Calculated properties

Task: estimate the PBEsol result for cubic ZnMn₂Te₄ in Fd3̄m, #227.
Answer: magnetic moment 1.1 μB/atom

Q: What does HSE06 give for trigonal EuGeN₂ in P3m1, #156?
A: The magnetic moment is 1.7 μB/atom.

Task: estimate the r2SCAN+D3(BJ) result for monoclinic Zn₂Si₂Se₃Te₃ in Cm, #8.
Answer: density of states within about 0.2 eV of the Fermi energy 0.250 states/eV per atom

Q: What does r²SCAN give for orthorhombic HfTi₃Si₄ in Pmmm, #47 (under biaxial strain of +4.5% in the (001) plane, other dimensions fixed)?
A: The density of states within about 0.2 eV of the Fermi energy is 0.557 states/eV per atom, the E_strain is 47.63 meV per atom and the average in-plane stress (tensile positive) is 10.18 GPa.

Task: estimate the PBE result for B8 barium monoxide (-1% biaxial strain parallel to (0001)).
Answer: strain along the (0001) plane normal 0.380 %

Q: What does vdW-DF2 give for orthorhombic HfTi₃Se₈ in Cmmm, #65 (remark: doubtful: it includes the strain energy of another functional's geometry)?
A: The ΔEf is -0.6 eV atom⁻¹.

As measured, BaMgTe2O7 (Ama2) has a volume of 14.04 Å³/atom (296 K, diffraction).
Q: What does PBE give for BaMgTe2O7 in Ama2?
A: The atomic volume is 15 Å3/atom.

Q: What does r2SCAN+D3(BJ)-ATM give for pyrochlore bismuth pyrostannate?
A: The ΔEf is -1.7 eV atom⁻¹.

Task: estimate the PBEsol result for monoclinic tantala in C2/m, #12 (uniaxial strain ∥ [010]: +0.8%).
Answer: maximum distance from O to its first-shell neighbors 2.072 Å and mean transverse normal strain -0.845 %

Q: What does r²SCAN give for Ba2SbNbSe6 in P-3m1?
A: The atomic volume is 30 Å3/atom.

Task: estimate the PBEsol result for GeSi3C3Sn in Cm.
Answer: atomic volume 14 Å3/atom

Task: estimate the PBEsol result for orthorhombic PdNi₃ in Pmmm, #47.
Answer: theoretical electronic band gap 0.0 eV